First-principles data

formula, space group, system, functional, remark, result, measured
ε1-tricopper germanide, Pmmn, -, AM05, -, energy of formation -0.04 eV per atom, -
CuAu3Ag2In4Sn2, C2, -, PET-MAD-S 1.6 (machine-learned potential), doubtful: a label or description may not fit the structure that was computed, energy relative to the Fmm2 order 0.142 meV/atom, -
Mg6TeSe5, C2/m, -, r2SCAN meta-GGA, -, energy of formation -1.36 eV per atom, -
RbNiO6I, P312, in the unit cell of KNiO6I, DFT (PBEsol), -, mean distance to the nearest neighbour 1.965 Å; mean distance from the Rb site to its 6 nearest neighbours 2.716 Å, -
CdSnZn2Te4, Aem2, -, SevenNet-l3i5 (machine-learned potential), -, bulk modulus 28 GPa, -
C2H2BClF3N, P-1, under an applied pressure of 0.5 GPa, r2SCAN+D3(BJ), -, lowest optical phonon at the zone centre (negative if imaginary) 45.18 cm⁻¹, -
C12H12Cl4CuN2, P-1, -, r2SCAN+D3(BJ)-ATM, -, net moment 0.03 μB per atom, -
Ag2GaO4, I4_1/a, -, r2SCAN meta-GGA, -, density 7.205 g/cm³; mean distance to the nearest neighbour 1.980 Å; lattice constant a 5.521 Å; lattice constant c 10.57 Å; mean distance from the Ga site to its 8 nearest neighbours 2.307 Å, -
Sc9In2GaN3, P-3m1, in the unit cell of Ti9In2GaN3, r2SCAN meta-GGA, -, reflectance at 589 nm 45.33 %; refractive index at 589 nm 4.301; extinction coefficient at 589 nm 1.835; refractive index at 193 nm 2.058; extinction coefficient at 193 nm 1.519, -
LiIn2S3I, Cm, -, PET-OMAD-S (machine-learned potential), without LO-TO splitting, top optical phonon 362 cm⁻¹, -
Sr2CoB2O6, C2/m, -, OFR2, -, net moment 0.27 μB per atom, -
La9Ru2Sn3, P-3m1, -, PET-OMat-S (machine-learned potential), -, lowest optical phonon at the zone centre (negative if imaginary) 10.33 cm⁻¹, -
In5AlP6, Pm, under biaxial strain of +2.25% in the (010) plane, HSE06 hybrid DFT, -, longest distance from In to its first shell of neighbours 2.634 Å; strain normal to the (010) plane -1.361 %, -
ordered VS0.5Se1.5, Pmn2_1, -, r2SCAN meta-GGA, -, density of states within about 0.4 eV of the Fermi level 0.490 states/eV per atom; spin polarisation near the Fermi level 74.21 %; largest spin moment on one atom 1.314 μB, -
Ti2Cl3Br3, Amm2, -, vdW-DF-cx, doubtful: it includes the strain energy of another functional's geometry, energy of formation -1.81 eV per atom, -
NbMoSe4, Cmm2, -, DFT-LDA, -, density of states within about 0.2 eV of the Fermi level 0.615 states/eV per atom, -
cadmium metasilicate (CdSiO3), R-3, in the unit cell of ZnSiO3, DFT (PBEsol), -, mean distance to the nearest neighbour 1.802 Å; mean distance from the Cd site to its 3 nearest neighbours 2.072 Å, -
zinc fluorogermanate (ZnGeF6), P-31c, -, DFT (PBEsol), -, mean electron mass 0.50 electron masses, -
CaCuAs, I4_1md, -, rMS-RPBEl, -, volume 20.7 Å³ per atom, -
CuPdAu7, P-31m, -, AM05, doubtful: it includes the strain energy of another functional's geometry, energy relative to the P312 order 8.108 meV/atom, -
MnCr2GeS6, R3, R3 order with 25% unlike pairs, r2SCAN-L, doubtful: it includes the strain energy of another functional's geometry, energy relative to the R3 order with 100% unlike pairs -6.923 meV/atom, -
HfMo5, Cmmm, -, r2SCAN meta-GGA, -, density 11.15 g/cm³; mean distance to the nearest neighbour 2.736 Å; lattice constant a 4.502 Å; lattice constant b 9.657 Å; lattice constant c 4.509 Å; mean distance from the Hf site to its 8 nearest neighbours 2.798 Å, -
Cr5B3, I4/mcm, "[001], [100] shear strain component = +2.25%", DFT-LDA, -, density of states within about 0.4 eV of the Fermi level 0.825 states/eV per atom, -
SbAs, Pmma, Pmma order with 33% unlike pairs, TM, -, calculated band gap 0.00 eV, "SbAs (R3m): band gap = 0 eV (metallic, no gap)"
ordered Hf0.2Ti0.8C, R-3m, -, HSE06 hybrid DFT, doubtful: it includes the strain energy of another functional's geometry, energy of formation -1.00 eV per atom, -
Pb3SnTeSSe2, C2/m, -, r2SCAN meta-GGA, -, energy of formation -0.54 eV per atom, -
LiGaC4N4, P-43m, -, AM05, -, calculated band gap 6.30 eV, -
TiRuAl2, F-43m, -, QSGW, -, calculated band gap 0.84 eV, -
Fe3Pt2PdNi6, Pmm2, under an applied pressure of 5 GPa, r2SCAN meta-GGA, -, calculated band gap 0.00 eV, -
EuFe5, P6/mmm, -, PET-OMat-S (machine-learned potential), without LO-TO splitting, top optical phonon 279 cm⁻¹, -
YCuSi, P4/nmm, under an applied pressure of 3 GPa, TM, -, density of states within about 0.2 eV of the Fermi level 0.383 states/eV per atom, -
Y3Fe2B2N3, I4/mmm, ferromagnetic, DFT (PBEsol), -, energy of formation -1.30 eV per atom, -